crystal & symmetry & system & method & remark & result & experiment \\
\hline
CeSi & Cmcm & - & DFT-r2SCAN & - & energy of formation -0.8 eV/atom & - \\
SrGeO2(OH)2 & Fdd2 & - & derived from a search for surface states (r2SCAN) & may differ on a face or cut of like energy & share of the crystal's semilocal gap that the face keeps 92 % & - \\
monoclinic HfBa23N8F24(010) surface & Cm, no. 8 & - & DFT-r2SCAN & - & work function 2.0 eV & - \\
monoclinic Sr5H2Si2O8(001) surface & P21/c, no. 14 & - & DFT-r2SCAN & - & surface energy 0.8 J/m2 & - \\
Ba6Sb2O & I4/mcm & - & DFT-r2SCAN & - & net moment 0.2 μB/atom & - \\
triclinic ZrHf7O16 & P1, no. 1 & - & DFT-HSE06 & - & calculated band gap 5.9 eV & - \\
monoclinic Ti2HfRbN4 & P21/m, no. 11 & - & DFT-r2SCAN & - & shear modulus 104 GPa; Young's modulus 257 GPa & - \\
tetragonal lithium calcium silicate(001) surface & I-42m, no. 121 & - & r2SCAN+rVV10 & - & semilocal ionisation energy 5.12 eV; semilocal electron affinity -1.09 eV & - \\
trigonal ZnCo12Sc8Si3 & P-3m1, no. 164 & - & DFT-r2SCAN & - & mean energy of a set of vacancies 1.85 eV & - \\
cubic NiBaSi & P213, no. 198 & - & DFT-r2SCAN & - & net moment 0.0 μB/atom & - \\
Na17Li3H2(CH3)2(CN2)8 & P1 & - & r2SCAN+rVV10 & - & density 1.99 g/cm³; energy above competing phases 47 meV/atom; cohesive energy 4.14 eV/atom & - \\
thortveitite-type indium disilicate & - & - & QSGW & - & calculated band gap 7.1 eV & - \\
rhombohedral nickel(II) telluride(41-50) surface & R3m, no. 160 & NM calculation & DFT-r2SCAN & - & surface energy 0.5 J/m2 & - \\
tetragonal Y3Si6N11 & P4bm, no. 100 & - & r2SCAN+U ΔSCF, scaled to measurement & - & estimated energy of Ce³⁺'s lowest 4f-5d absorption 2.43 eV & - \\
triclinic NbHfO4 & P-1, no. 2 & - & SCAN & - & energy of formation -3.2 eV/atom & - \\
triclinic Sr8Ti7O24 & P-1, no. 2 & - & r2SCAN+U & - & energy of formation -3.3 eV/atom & - \\
HfNi6Si4 & P-6m2 & - & DFT-r2SCAN & - & root-mean-square Fermi velocity 2.44 10⁵ m/s; plasma frequency along a 2.92 eV; plasma frequency along b 2.92 eV; plasma frequency along c 3.57 eV & - \\
tetragonal CdW2Ti & P4/nmm, no. 129 & - & DFT-r2SCAN & - & shear modulus 85 GPa; Young's modulus 215 GPa & - \\
Ga2S3 & Cmc21 & - & r2SCAN+rVV10, without spin-orbit coupling, over all directions & - & mean electron mass 0.42 m_e & - \\
tetragonal Be8Mg2C5(001) surface & I4/mmm, no. 139 & - & DFT-r2SCAN & - & surface energy 0.9 J/m2 & - \\
orthorhombic Ga4Sb2O9 & Pbam, no. 55 & - & DFT-HSE06 & - & volume 13 Å³/atom & - \\
monoclinic Li3GeBO5 & P21/c, no. 14 & - & B3LYP & - & energy of formation -2.3 eV/atom & - \\
rhombohedral bismuth indate & R-3, no. 148 & - & r2SCAN+rVV10 & - & net moment 0.0 μB/atom & - \\
monoclinic CaK3HP2O8 & C2/m, no. 12 & - & DFT-r2SCAN & - & bulk modulus 58 GPa & - \\
monoclinic AlBiBa2O6 & P21/m, no. 11 & - & DFT-r2SCAN & - & energy of formation -2.4 eV/atom & - \\
Ir7N2 & P-3m1 & - & r2SCAN+rVV10 & - & volume 13 Å³/atom & - \\
tetragonal W5B2S(112) surface & I4/mcm, no. 140 & - & DFT-r2SCAN & - & surface energy 1.2 J/m2 & - \\
orthorhombic tellurium trioxide & Pnma, no. 62 & - & DFT-r2SCAN & - & calculated band gap 1.9 eV & TeO3 (VF3-type rhombohedral (phase I, beta-TeO3), R-3c): band gap 3.25 eV (powder) \\
tetragonal Ni7SrSi3 & P4/nmm, no. 129 & - & DFT-r2SCAN & - & volume 14 Å³/atom & - \\
orthorhombic Al3Rh5 & Cmmm, no. 65 & - & DFT-r2SCAN & - & shear modulus 94 GPa; Young's modulus 247 GPa & - \\
monoclinic CdLaSrSbO6 & Pc, no. 7 & - & HSEsol & - & energy of formation -2.4 eV/atom & - \\
Ba4Ni4SiO3(PO4)(P2O7)3 & P1 & - & r2SCAN+U & - & shear modulus 35 GPa; Young's modulus 87 GPa & - \\